Q: What does DFT-r2SCAN give for NaTlNiO2 (P2_1/c)?
A: The largest spin moment on one atom is 1.560 μB.

Task: estimate the HSE06@PBE result for W2MoO9 (Cmmm) (-0.75% uniaxial strain along [010]).
Answer: calculated smallest direct gap 2.612 eV

Q: What does revTPSS give for α-MnTe (P6_3/mmc) (remark: not the ground state; doubtful: it includes the strain energy of another functional's geometry)?
A: The energy of formation is -0.11 eV per atom.
When MnTe (P63/mmc) is measured, the formation enthalpy is -26.6 kcal/mol (298 K, calorimetry).

Q: What does GW (G0W0@PBEsol) give for FeSeS (Pmn21) (-1.2% biaxial strain in the (100) plane)?
A: The calculated smallest direct gap is 1.022 eV.

Task: estimate the DFT-r2SCAN result for Fe2Pt3Ni3 (P-4m2).
Answer: density of states within about 0.2 eV of the Fermi level 0.600 states/eV per atom, spin polarisation near the Fermi level -48.69 % and largest spin moment on one atom 3.403 μB

Task: estimate the DFT-PBEsol result for BaSrSb4O12 (P2/m).
Answer: shortest distance from Sb to its first shell of neighbours 1.996 Å and longest distance from Sb to its first shell of neighbours 2.020 Å

Task: estimate the DFT-PBEsol result for Ti4C3N (R-3m) (+0.75% (0001) biaxial strain).
Answer: density of states within about 0.2 eV of the Fermi level 0.200 states/eV per atom, energy relative to the unstrained cell 2.121 meV/atom and mean in-plane stress, positive in tension 4.533 GPa

Task: estimate the DFT-PBEsol result for YSc2InN4 (I4/mmm) (remark: doubtful).
Answer: static permittivity 117.2

Q: What does revPBE give for LaPd2As2 (I4/mmm)?
A: The volume is 20.6 Å³ per atom.

Task: estimate the DFT-PBEsol result for InN (F-43m) (+2% uniaxial strain along [111]).
Answer: energy relative to the unstrained cell 3.688 meV/atom and uniaxial stress, positive in tension 4.097 GPa

Task: estimate the DFT-PBEsol result for Co3Ag (Pmmm).
Answer: volume 12.1 Å³ per atom

Q: What does DFT-PBEsol give for NaScO2 (I4_1/amd) (6 GPa)?
A: The calculated smallest direct gap is 3.463 eV.

Q: What does DFT (LDA) give for Al7CCl12 (R-3) (at 8 GPa)?
A: The density of states within about 0.4 eV of the Fermi level is 0.222 states/eV per atom.

Task: estimate the rigid-ion Morse (force field) result for cubic SrTiO3 (-0.8% [111] uniaxial strain).
Answer: volume 12.0 Å³ per atom
Experiment gives unstrained SrTiO3 (Pm-3m) a volume of 11.85 Å³/atom (diffraction).

Task: estimate the DFT-PBEsol result for HfTiO4 (R-3m).
Answer: lattice constant a 3.491 Å, lattice constant c 16.79 Å, density 8.162 g/cm³, mean distance to the nearest neighbour 2.088 Å, shortest distance from Hf to its first shell of neighbours 2.150 Å and longest distance from Hf to its first shell of neighbours 2.167 Å
Experimentally, HfTiO4 (Pbcn) has a density of 7.21 g/cm³.

Task: estimate the HSE06+D4 result for alpha-Si3N4 (P31c) (+1% biaxial strain in the (11-20) plane, other dimensions held).
Answer: calculated band gap 6.10 eV
In the lab, unstrained Si3N4 (P31c) shows an optical gap of 5.6 eV (powder, diffuse reflectance edge).

Task: estimate the PW91 result for FeCoNi6 (P4/mmm).
Answer: density of states within about 0.2 eV of the Fermi level 1.244 states/eV per atom, spin polarisation near the Fermi level -75.79 % and largest spin moment on one atom 2.909 μB

Q: What does DFT-PBEsol give for SiSn (Cm) (+1% (010) biaxial strain)?
A: The density of states within about 0.2 eV of the Fermi level is 0.068 states/eV per atom, the energy relative to the unstrained cell is 1.893 meV/atom and the mean in-plane stress, positive in tension is 1.210 GPa.

Task: estimate the MACE-MPA-0 (machine-learned potential) result for TaTiSi2 (P2_1/m) (remark: without LO-TO splitting).
Answer: top optical phonon 433 cm⁻¹

Task: estimate the PW91 result for In2NAs (Pmn2_1) (+3.6% (001) biaxial strain).
Answer: volume 22.7 Å³ per atom

Task: estimate the PBE+D3(BJ) result for CrBr2 (P-1) (-0.5% biaxial strain in the (001) plane).
Answer: largest spin moment on one atom 3.380 μB, energy relative to the unstrained cell 0.344 meV/atom and mean in-plane stress, positive in tension -0.292 GPa

Task: estimate the PET-MAD-S 1.6 (machine-learned potential) result for NbN (Fm-3m).
Answer: bulk modulus 251 GPa
When NbN (Fm-3m) is measured, the bulk modulus is 319 GPa (on a polycrystal).

Q: What does DFT-r2SCAN give for GaAl2B2As5 (Imm2) (-3% strain along [100], no Poisson relaxation)?
A: The hole mass (harmonic mean over directions) is 0.255 m_e, the energy relative to the unstrained cell is 10.21 meV/atom and the uniaxial stress, positive in tension is -5.957 GPa.

Q: What does DFT-r2SCAN give for a freestanding sheet of Y2OSe2 (same cell size and shape as Bi2OSe2)?
A: The electron affinity is 4.15 eV.